Calculated properties

triclinic TlBCl4 (P-1), compare: structure by DFT-LDA => DFT-LDA atomic volume 24.39 Å³ per atom, E_form calculated within the LDA -1.056 eV/atom
NaVSiO5 (C2/c), compare: mixture by DFT-LDA => DFT-LDA atomic volume 10.32 Å³ per atom, E_form calculated within the LDA -2.710 eV/atom
triclinic InHf2NbO8 (P1), compare: mixture by DFT-LDA => DFT-LDA atomic volume 11.15 Å³ per atom, E_form calculated within the LDA -3.192 eV/atom
BePO3F (R3), compare: mixture by DFT-LDA => DFT-LDA atomic volume 17.19 Å³ per atom, E_form calculated within the LDA -2.810 eV/atom
triclinic Na3BiCdO5 (P-1), compare: mixture by DFT-LDA => DFT-LDA atomic volume 12.38 Å³ per atom, E_form calculated within the LDA -1.573 eV/atom
MgBe3SiC3 (P21/m), compare: mixture by DFT-LDA => DFT-LDA atomic volume 8.21 Å³ per atom, E_form calculated within the LDA -0.183 eV/atom
triclinic TaNbS2Cl6 (P-1), compare: mixture by DFT-LDA => DFT-LDA atomic volume 23.38 Å³ per atom, E_form calculated within the LDA -1.342 eV/atom
tetragonal CeNi9Si4 (I4/mcm), compare: elements by DFT-LDA => DFT-LDA atomic volume 11.70 Å³ per atom, E_form calculated within the LDA -0.648 eV/atom, largest magnetic moment on any atom from DFT-LDA 0.00 μ_B; vs experimental value: volume = 12.59 Å³/atom (diffraction)
Li2GeO3 (Cmc21), compare: structure by DFT-LDA => DFT-LDA atomic volume 10.09 Å³ per atom, E_form calculated within the LDA -2.235 eV/atom; vs experimental value: volume = 10.66 Å³/atom (diffraction)
orthorhombic NbRhGe (Pnma), compare: elements by DFT-LDA => DFT-LDA atomic volume 14.83 Å³ per atom, E_form calculated within the LDA -0.677 eV/atom
tetragonal Ti4O5 (I4/m), compare: mixture by DFT-LDA => DFT-LDA atomic volume 9.54 Å³ per atom, E_form calculated within the LDA -3.143 eV/atom
Mg(OH)2 (Fdd2), compare: structure by DFT-LDA => DFT-LDA atomic volume 6.82 Å³ per atom, E_form calculated within the LDA -2.000 eV/atom; vs experimental value: Mg(OH)2 (P-3m1): formation enthalpy = -924.54 kJ/mol (298.15 K); Mg(OH)2 (P-3m1): volume = 8.20 Å³/atom (diffraction)
demicheleite-(Cl) (BiSCl) (Pnma), compare: mixture by DFT-LDA => DFT-LDA atomic volume 24.06 Å³ per atom, E_form calculated within the LDA -0.774 eV/atom; vs experimental value: volume = 25.33 Å³/atom (diffraction), formation enthalpy = -208 kJ/mol, or -0.717 eV per atom (give or take 0.023, at 298 K, from decomposition pressures)
tetragonal LaIrAs (I4_1md), compare: mixture by DFT-LDA => DFT-LDA atomic volume 21.12 Å³ per atom, E_form calculated within the LDA -1.015 eV/atom
monoclinic Cu2IrO3 (C2/m), compare: mixture by DFT-LDA => DFT-LDA atomic volume 11.29 Å³ per atom, E_form calculated within the LDA -0.697 eV/atom, largest magnetic moment on any atom from DFT-LDA 0.57 μ_B
orthorhombic NiBi3 (Pnma), compare: mixture by DFT-LDA => DFT-LDA atomic volume 24.74 Å³ per atom, E_form calculated within the LDA -0.054 eV/atom; vs experimental value: formation enthalpy = -8.001 kJ/mol (298.15 K, solution calorimetry in liquid Bi)
triclinic Li2Cr2Si2O11 (P1), compare: mixture by DFT-LDA => DFT-LDA atomic volume 13.35 Å³ per atom, E_form calculated within the LDA -2.460 eV/atom
cubic IrSbTe (P2_13), compare: elements by DFT-LDA => DFT-LDA atomic volume 21.50 Å³ per atom, E_form calculated within the LDA -0.430 eV/atom
rhombohedral Li10Cu2BN5 (R-3m), compare: mixture by DFT-LDA => DFT-LDA atomic volume 9.33 Å³ per atom, E_form calculated within the LDA -0.643 eV/atom
monoclinic KLi4Br5 (P2_1), compare: mixture by DFT-LDA => DFT-LDA atomic volume 25.80 Å³ per atom, E_form calculated within the LDA -1.582 eV/atom
cubic Li3Pd (Fm-3m), compare: elements by DFT-LDA => DFT-LDA atomic volume 13.38 Å³ per atom, E_form calculated within the LDA -0.286 eV/atom; vs experimental value: volume = 14.80 Å³/atom (diffraction)
tetragonal lutetium oxychloride (P4/nmm), compare: structure by DFT-LDA => DFT-LDA atomic volume 15.00 Å³ per atom, E_form calculated within the LDA -3.329 eV/atom; vs experimental value: LuOCl (phase not stated): formation enthalpy = -990 kJ/mol (298 K)
hexagonal ScPdAs (P-62m), compare: structure by DFT-LDA => DFT-LDA atomic volume 16.20 Å³ per atom, E_form calculated within the LDA -1.199 eV/atom
rhombohedral Li2AuCl3 (R-3m), compare: mixture by DFT-LDA => DFT-LDA atomic volume 17.84 Å³ per atom, E_form calculated within the LDA -1.425 eV/atom
orthorhombic YBeScO4 (Pnma), compare: mixture by DFT-LDA => DFT-LDA atomic volume 11.18 Å³ per atom, E_form calculated within the LDA -3.662 eV/atom
Pb2S3 (Pnma), compare: mixture by DFT-LDA => DFT-LDA atomic volume 24.01 Å³ per atom, E_form calculated within the LDA -0.310 eV/atom
Hf3Os3BeSi2 (P-62m), compare: mixture by DFT-LDA => DFT-LDA atomic volume 14.35 Å³ per atom, E_form calculated within the LDA -0.827 eV/atom
monoclinic NaMnF4 (C2/m), compare: structure by DFT-LDA => DFT-LDA atomic volume 12.15 Å³ per atom, E_form calculated within the LDA -2.666 eV/atom, largest magnetic moment on any atom from DFT-LDA 3.06 μ_B; vs experimental value: NaMnF4 (P21/c): volume = 12.81 Å³/atom (diffraction)
thortveitite-type chromium(II) diphosphate, compare: mixture by DFT-LDA => DFT-LDA atomic volume 11.20 Å³ per atom, E_form calculated within the LDA -2.124 eV/atom, largest magnetic moment on any atom from DFT-LDA 2.92 μ_B; vs experimental value: Cr2P2O7 (C2/c): volume = 11.83 Å³/atom (140 K, diffraction)
rhombohedral zirconium oxysulfide (R-3m), compare: structure by DFT-LDA => DFT-LDA atomic volume 15.90 Å³ per atom, E_form calculated within the LDA -2.690 eV/atom; vs experimental value: ZrOS (P213): volume = 15.40 Å³/atom (diffraction)